Simulation summary

Boltzmann equation in r2SCAN predicts that CdRh$_2$O$_4$ (space group #227) has a share of the lattice thermal conductivity that is tunnelling between modes at 300 K by the Boltzmann equation in r2SCAN of 2 %, a mean lattice thermal conductivity in r2SCAN at 300 K of 25.2 W/(m K), a ratio of the best direction's lattice thermal conductivity to the worst's at 300 K by the Boltzmann equation in r2SCAN of 1.00, a lattice thermal conductivity in its worst direction at 300 K by the Boltzmann equation in r2SCAN of 25.18 W/(m K) and a mean width of the phonons, as a share of their frequency, at 300 K by the Boltzmann equation in r2SCAN of 0.5 %. DFT (r2SCAN) gives ZnBeB2O5 (space group P21/c) a density of 3.55 g/cm³, an energy above competing phases of 43 meV/atom and a cohesive energy of 5.99 eV/atom. r2SCAN+rVV10 predicts that ReGaSi (space group #63) has a calculated band gap of 0.2 eV. DFT (r2SCAN) gives Ca2BiVO6 (space group Cmc21) a calculated least direct gap of 3.30 eV. DFT (r2SCAN) predicts that K$_2$TlAsOS$_2$ (space group #8) has a volume of 27 Å³/atom. DFT (r2SCAN) gives PdCuBe$_3$Al (space group #160) a phonon-limited resistivity at 300 K of 16 μΩ cm. Experimentally, NbSe2 (P63/mmc) has a plasma energy of 1.21 eV (along c, conductivity sum rule to 8). r2SCAN, from the optical spectrum gives 3R-NbSe2 (space group R3m) (wavelength: 633, thickness: 10) a plasma energy of the free electrons of 2.76 eV. DFT (r2SCAN) predicts that LiZr3C2O2 (space group R-3m) (wavelength: 633, thickness: 10) has a contrast of the reflectance between polarisations at 633 nm of 13 points. G0W0@r2SCAN predicts that K$_2$Ga$_2$Sb$_2$O$_7$ (space group #147) (gap: G0W0) has a calculated least direct gap by G0W0, before the exciton of 5.74 eV. an independent-particle absorption spectrum (r2SCAN, shifted to G0W0's gap) gives SrCaAl4Se8 (space group P422) a birefringence at 230 nm of 0.324, a refractive index at 230 nm of 3.35 and a calculated height of the onset of absorption above the band gap of 0.20 eV. r2SCAN+rVV10 with independent particles and HSE06's gap, at 589 nm predicts that HgCd$_2$Br$_6$ (space group #21) has a birefringence at 589 nm, if that lies below the direct gap of 0.044 and a refractive index at 589 nm, if that lies below the direct gap of 2.04. r2SCAN+U predicts that LiCo$_3$O$_5$ (space group #8) has a net moment of 0.0 μB/atom.